Simulation summary

wurtzite BeS (-1% (0001) biaxial strain) was studied in AM05, where its cell volume per atom equals 14.0 A^3/atom. HgSnSe [Cmme] (+2% (001) biaxial strain) was studied in r2SCAN+rVV10, where its cell volume per atom equals 27.4 A^3/atom. In experiments on AgGaTe2 (I-42d), the volume is 29.51 Å³/atom (diffraction). AgGaTe2 [P-4m2] was studied in PET-OMAD-S (machine-learned potential), where its cell volume per atom equals 30.1 A^3/atom. Within r²SCAN, Mg3Sc4Ru [P4/mmm] is found to have a cell volume per atom of 21.8 A^3/atom. Within rVV10, AsTeS2 [P1] is found to have a cell volume per atom of 28.5 A^3/atom. LaTi2CoIr [Cmcm] was studied in BEEF-vdW, where its cell volume per atom equals 19.2 A^3/atom. Within N12, Cd2Hg2SeTe3 [Pmm2] is found to have a cell volume per atom of 33.5 A^3/atom. Sc3ZnIn3Si2 [P-62m] was studied in HSE06, where its cell volume per atom equals 19.7 A^3/atom. WVC [P-3m1] was studied in r²SCAN, where its cell volume per atom equals 11.7 A^3/atom. In experiments on unstrained NbS (P63/mmc), the volume is 15.42 Å³/atom (diffraction). NiAs-type NbS [P63/mmc] (-1.5% biaxial strain in the (10-10) plane) was studied in MACE-MPA-0 (machine-learned potential), where its cell volume per atom equals 15.6 A^3/atom. Measurements on As4S5 (P21/m) find a volume of 25.16 Å³/atom (diffraction). Within HSE06+D3(BJ), As4S5 [P21/m] is found to have a cell volume per atom of 23.6 A^3/atom. Experimentally, Sc2Si2O7 (C2/m) has a volume of 11.47 Å³/atom (diffraction). thortveitite-type Sc2Si2O7 was studied in r2SCAN+D3(BJ)-ATM, where its cell volume per atom equals 11.4 A^3/atom. Within PET-OMAD-S (machine-learned potential), Cs2Ca2AsSb [P4mm] is found to have a cell volume per atom of 38.6 A^3/atom. MgGa2SiO6 [I4/m] was studied in MS-PBEl, where its cell volume per atom equals 9.8 A^3/atom. Sr4AsI5 [C2/m] was studied in HSE06, where its cell volume per atom equals 43.0 A^3/atom. InSnSb [P6_3mc] (uniaxial [0001] strain of -2.4%) was studied in HSE06, where its cell volume per atom equals 29.6 A^3/atom. RhPt5 [C2/m] (+2.4% uniaxial strain along [100]) was studied in r²SCAN, where its cell volume per atom equals 15.1 A^3/atom. Within rVV10, SrPbCl2I2 [P-1] is found to have a cell volume per atom of 36.2 A^3/atom. BaSrS2O6 [R-3] was studied in rMS-RPBEl, where its cell volume per atom equals 18.2 A^3/atom. Within r2SCAN+D3(BJ)-ATM, BaSrCa2O4 [P4/mmm] is found to have a cell volume per atom of 16.7 A^3/atom. Cd2SrAs2 [P-3m1] was studied in r²SCAN, where its cell volume per atom equals 26.0 A^3/atom. Sb3AsNb4O16 [P1] was studied in r²SCAN, where its cell volume per atom equals 14.1 A^3/atom. Measurements on unstrained SiO2 (Cc) find a volume of 14.74 Å³/atom (diffraction). Within mBEEF, SiO2 [Cc] (-0.8% (010) biaxial strain) is found to have a cell volume per atom of 15.0 A^3/atom. Sn2PtSe6 [P-31m] (+1.5% (0001) biaxial strain) was studied in rVV10, where its cell volume per atom equals 26.0 A^3/atom.